Simulation summary

- ZrSSe (space group No. 8): vdW-DF-cx calculated band gap 0.53 eV [expt.: ZrSSe (alloy, P-3m1): band gap = 1.32 eV (optical absorption)]
- ScPb₂TaO₆ (space group No. 38): DFT-PBEsol transverse speed of sound in a polycrystal 2.439 km/s, elastic Debye temperature 339.8 K